DFT results

formula; symmetry; system; theory; remark; result; measured
B1 CaS; -; -; rSCAN; -; calculated energy band gap 2.8 eV; band gap 4.4 eV (indirect)
BaNCOCl; P21/m; -; PBE; -; "polycrystalline shear modulus in the Voigt-Reuss-Hill approximation 14.85 GPa; isotropic Young's modulus in the Voigt–Reuss–Hill (VRH) scheme 38.10 GPa; Poisson's ratio from the Hill-averaged bulk and shear moduli 0.283; speed of sound (longitudinal, polycrystalline) 3.708 km/s; shear sound speed (polycrystalline) 2.039 km/s"; -
MgTiO3; P4mm; -; GW (G0W0@PBE); -; calculated energy band gap 4.5 eV; MgTiO3 (geikielite, R-3): band gap 3.7 eV
GaAl3As4; Amm2; +1.2% biaxial strain in the (100) plane; PBEsol; -; calculated smallest direct gap 0.918 eV; unstrained Ga0.25Al0.75As (alloy, F-43m): smallest direct gap 2.42 eV (300 K, Schottky barrier photoresponse)
TiSiC2; R3m; -; PBEsol; -; "lowest zone-center optical phonon frequency (negative if imaginary) 164.2 cm⁻¹; orientationally averaged electronic relative permittivity εr,∞ 13.30; direction-averaged n(0) 3.646"; -
Hf2Cd; I4/mmm; -; PBE; -; enthalpy of formation -0.1 eV/atom; -
Co3Pt2Mn2; I4/mmm; -; PBE; -; "near-Fermi-level density of states (DOS, window half-width ≈ 0.2 eV) 1.283 states/eV per atom; spin polarization near the Fermi level -33.68 %; highest spin moment of any atom 1.734 Bohr magnetons"; -
Ag5AuIn2; C222; -0.8% uniaxial strain along [010]; PBEsol; doubtful; elastic strain energy 0.195 meV per atom; -
MnC2O6; P21/c; spins ferromagnetic; r²SCAN+D3(BJ); -; "a-axis lattice constant 4.705 Å; cell parameter along the b axis 6.705 Å; unit-cell edge length c 7.726 Å; mass density 2.421 g/cm^3; mean nearest-neighbor separation 1.351 Å; angle β between the conventional lattice vectors a and c 100.1 °"; -
Ga4PAs3; Amm2; +3.6% uniaxial strain along [100]; PBE; -; "elastic strain energy 9.294 meV per atom; axial stress under uniaxial loading (tensile positive) 3.568 GPa"; -
La2NiIn5Ga5; I-4m2; +1.6% biaxial strain in the (001) plane, other dimensions held; WC; -; near-Fermi-level density of states (DOS, window half-width ≈ 0.4 eV) 0.391 states/eV per atom; -
ilmenite ZnSnO3; -; -; PBEsol; -; atomic volume 11 Å³/atom; -
CdHg2Zn2S5; Imm2; +1.5% biaxial strain in the (010) plane, other dimensions held; PBE+D3(BJ); -; directionally averaged hole effective mass (harmonic mean) 0.213 m_e; -
Sc7AlN8; C2/m; +2.4% uniaxial strain along [100]; PBE; doubtful: the gap is so narrow that the bands may be crossed or inverted; calculated smallest direct gap 0.873 eV; -
Cr2F3Cl3; -; sheet, +1.6% uniaxial strain in its plane, at right angles to a shortest lattice vector; PBE; -; calculated energy band gap 1.7 eV; -
magnesite (MgCO3); -; -; GW (G0W0@PBE); -; calculated energy band gap 8.3 eV; -
Ge7C; P3m1; -0.8% biaxial strain in the (0001) plane; PBEsol; doubtful: the k-mesh, or the interpolation on it, may be too coarse; near-Fermi-level density of states (DOS, window half-width ≈ 0.2 eV) 0.115 states/eV per atom; -
MgCd4Se3Te2; R3m; -; SCAN; -; conduction-band effective mass 0.11 m_e; -
SrAl2ZrO6; Imm2; -0.8% biaxial strain in the (001) plane; PBE; -; "a-axis lattice constant 5.323 Å; cell parameter along the b axis 7.458 Å; unit-cell edge length c 5.292 Å; mass density 5.198 g/cm^3; mean nearest-neighbor separation 1.968 Å; minimum first-shell coordination distance d_min of Al 1.849 Å"; -
ZnIn2O4; -; two-dimensional (2D) nanosheet; PBEsol; doubtful; vacuum work function 6.4 eV; -
TaNb2C3; P-6m2; on the lattice of TaNb2N3; r2SCAN; -; near-Fermi-level density of states (DOS, window half-width ≈ 0.2 eV) 0.697 states/eV per atom; -
VSn2PtS8; -; two-dimensional (2D) nanosheet, +0.8% biaxial strain in its plane; LDA; -; "near-Fermi-level density of states (DOS, window half-width ≈ 0.2 eV) 0.299 states/eV per atom; spin polarization near the Fermi level 89.12 %; highest spin moment of any atom 0.838 Bohr magnetons; elastic strain energy 1.150 meV per atom; average in-plane stress σ2D (+ tensile, − compressive) 0.723 N/m"; -
rocksalt AlN; -; -; PET-OMAD-S (machine-learned potential); -; atomic volume 8 Å³/atom; AlN (P63mc): volume 10.43 Å³/atom (diffraction)
La2TiInO6; R-3; -; LDA; -; magnetization M 0.1 μB per atom; -